Computed values

compound	space group	case	functional	remark	result	experiment
AsTeTi (100) surface	Immm, orthorhombic	7.1 Å thick	DFT (LDA)	doubtful: it includes the strain energy of another functional's geometry	E_surf 1.31 J/m^2	-
RbYCdAs2	Cmc21	-	PET-OMat-S (machine-learned potential)	-	min. optical phonon freq. at Γ (imag. as negative) 54.34 cm^-1	-
Mg3O8Sn2Zn	Pm, monoclinic	-	MACE-MPA-0 (machine-learned potential)	-	formation enthalpy -2.19 eV atom⁻¹	-
WReO6	P4/mmm	V substituting for W, 1 in 4	DFT-PBEsol	-	lattice parameter a 5.336 Å; unit cell dimension c 3.765 Å; mean dopant-site bond length (CN = 6) 1.881 Å; change in average atomic volume -1.319 %	-
AlH3	Pnnm	-	TPSS	-	calculated widest DOS gap near the Fermi level EF 3.867 eV; calculated energy gap between occupied and unoccupied states 3.867 eV	AlH3 (R-3c): optical gap 3.72 eV (powder, UV-vis diffuse reflectance absorption edge)
CdZnO2	P3m1	F substituting for O (next to 4 Zn), 1 in 16	PBEsol+D3	-	calculated energy gap between occupied and unoccupied states 0.000 eV	-
GaInO3	R32, rhombohedral	neutral Ga vacancy, supercell of 40 atoms	DFT-PBE	-	total magnetic moment per cell 3 Bohr magnetons; highest spin magnetic moment among all atomic sites 0.353 Bohr magnetons	-
β-Co	-	-	DFT (r2SCAN)	doubtful	average DOS within approximately ±0.2 eV of the Fermi level 2.007 states/eV per atom; mean carrier speed at the Fermi energy 3.257 10⁵ m/s	-
PbI2	Cmce	sheet, 1 layer	rev-vdW-DF2	-	electron affinity χ 3.98 eV	-
Pd2Cu3	R-3m	(10-11) surface, 4.7 Å film	DFT-PBE	-	mean nearest-neighbour (NN) spacing 2.461 Å; height difference between the highest and lowest nuclei in the film 3.735 Å; minimum interatomic distance 2.433 Å	-
GeN8Si3Zn4	P1, triclinic	-	DFT-PBE	-	calculated energy band gap 2.59 eV	-
N4Ti3Zr (110) surface	P4/mmm, tetragonal	4.3 Å thick	MACE-MPA-0 (machine-learned potential)	-	E_surf 1.39 J/m^2	-
MgO2Zn (11-20) surface	P3m1, trigonal	8.2 Å thick	DFT-PBEsol	-	IP 5.72 eV	-
tetragonal CdCu2GeSe4	-	Hg-on-Cu substitution, 1 in every 8 substituted	DFT-PBE	-	calculated energy gap between occupied and unoccupied states 0.000 eV	-
ReSTe	I-4m2, tetragonal	neutral S antisite on the Re site, 24-atom supercell, elemental reference states	DFT-PBEsol	doubtful: it includes the strain energy of another functional's geometry	formation enthalpy 2.32 eV	-
FeCoNi2	Cm	-	AM05	-	magnetic moment 1.31 μB per atom	-
InGaAsSb	R3m	Cd substituting for Ga, 1 in 7	DFT (LDA)	-	substitution energy 0.00 eV	-
Ga3H2P3	R3m, rhombohedral	nanosheet, 2-layer stack	hybrid DFT (HSE06)	-	calculated energy band gap 1.35 eV	-
GeSSe7Sn3	Pm, monoclinic	nanosheet, 2-layer stack	PBE0@PBE	-	calculated minimum direct band gap 1.770 eV	-
C54 TiSi2	Fddd	Sc substituting for Ti, under -3% of biaxial strain in the (010) plane, 1 in 12	DFT-PBE	-	lattice parameter a 4.663 Å; lattice parameter b 8.302 Å; unit cell dimension c 8.359 Å; mean dopant-site bond length (CN = 10) 2.677 Å; change in average atomic volume 0.569 %	-
AlAsIn2Sb2 (11-20) surface	P3m1, trigonal	4.5 Å thick	DFT-PBE	-	electron affinity χ 3.70 eV	-
wurtzite MgO (11-20) surface	-	9.9 Å thick	DFT-PBEsol	-	electron affinity χ 2.58 eV	MgO (Fm-3m): electron affinity 1 eV
γ-ClCu (110) surface	-	5.6 Å thick	DFT-PBE	-	IP 5.30 eV	-
B6La (111) surface	Pm-3m, cubic	7.2 Å thick	RPBE+D3	doubtful	average DOS within approximately ±0.2 eV of the Fermi level 0.103 states/eV per atom	-